* SrIrNiB2 (space group I-4m2): MACE-MPA-0 (machine-learned potential) modulus of rigidity (Hill average) 45.74 GPa, Young's modulus (Voigt–Reuss–Hill average) 116.8 GPa, single-crystal elastic constant C11 202.5 GPa, single-crystal elastic constant C12 38.37 GPa, single-crystal elastic constant C13 48.18 GPa, single-crystal elastic constant C33 124.1 GPa
* CaLaPtCu (space group No. 156): GGA-PBEsol elastic Debye temperature θ_D 202.7 K
* CdSiN2 (space group No. 122), -2.25% biaxial strain in (001), no Poisson relaxation: vdW-DF2 strain energy 15.26 meV atom⁻¹, avg. in-plane stress (+ = tension) -8.876 GPa
* Zr6C5 (space group No. 12), at the lattice parameters of Ti6C5: r²SCAN electron-phonon coupling parameter 0.242, electron mean free path (EMFP) at 300 K 17.19 nm
* columbite-type MgNb2O6: r²SCAN average volume per atom 11.4 A^3/atom; vs measured: volume 11.31 Å³/atom (diffraction)
* LaSc2In2N5 (space group No. 44), at the lattice parameters of YSc2In2N5: r²SCAN mean nearest-neighbour (NN) spacing 2.231 Å, average distance from the La site to its 6 nearest neighbors 2.446 Å
* ferroelectric orthorhombic HfO2, +2% (100) biaxial strain: HSE06 calculated minimum direct energy gap 6.187 eV; vs measured: unstrained HfO2 (phase not stated): smallest direct gap 5.9 eV
* LuAu4 (space group No. 139): GGA-PBEsol incompressibility 135 GPa
* BaSbAs (space group No. 11): HSE06 (remark: doubtful) density of states within about 0.2 eV of the Fermi energy 0.243 states/eV per atom
* CuAuIn (space group No. 74): LDA (VWN) density of states within about 0.2 eV of the Fermi energy 0.269 states/eV per atom
* GaBiS2 (space group P2/c): r²SCAN average distance from the Ga site to its 6 nearest neighbors 2.452 Å
* Mg5Se3Te2 (space group Imm2): HSE06 calculated minimum direct energy gap 2.741 eV